Ag2ZnSiO4 (I-4), (112) face by DFT (r2SCAN) => surface energy per unit area 0.85 J m-2
Fe4Ni5 (I4/mmm) by DFT (r2SCAN) => average surface energy of the equilibrium crystal shape 2.424 J m-2, ECS flatness 1.04, Wulff shape elongation 1, equilibrium crystal shape (ECS) sphericity Ψ 0.95, ΔEf (5 nm particle) 0.119 eV per atom
SnGe2O6 (C2/c) by hybrid DFT (HSE06) => computed bandgap energy 4.16 eV
CdInSbTe (R3m) by a search for surface states (r²SCAN+rVV10) (remark: may differ on a face or cut of like energy; a narrow gap among heavy atoms, without spin-orbit coupling) => computed surface electronic gap from a semilocal exchange-correlation functional 0.51 eV
CaSO4 (I4_1/amd) by DFT (r2SCAN) => G 35 GPa, tensile modulus 91 GPa [expt.: CaSO4 (anhydrite, Cmcm): shear modulus = 34 GPa, Young's modulus = 79 GPa]
Sr4Ir6O19 (I23), element: O by r²SCAN, with a core hole => mean EB(O 1s) with the core hole included 528.70 eV, range of O 1s core-level binding energies across sites 1.70 eV
NaInCl4 (C2/m) by hybrid DFT (HSE06) => computed bandgap energy 4.54 eV
Sc5Zr5Ga6 (Cm) by DFT (r2SCAN) => average volume per atom 20.7 Å³ per atom
Sm3Fe2Ge7 (Cmmm) by DFT (r2SCAN) => compression modulus 89 GPa
AgGaGeSe4 (I-4) by G0W0 with spin-orbit coupling => computed bandgap energy 2.30 eV [expt.: Ag0.5Ga0.5Ge0.5Se2 (alloy, I-42d): band gap = 2.01 eV (UV-Vis diffuse reflectance)]
CaCu5-type SrCu5 (P6/mmm), (11-20) face by DFT (r2SCAN) => E_vac − EF 3.65 eV
Ti11O18 (P1), (120) face by DFT (r2SCAN) => surface energy per unit area 1.29 J m-2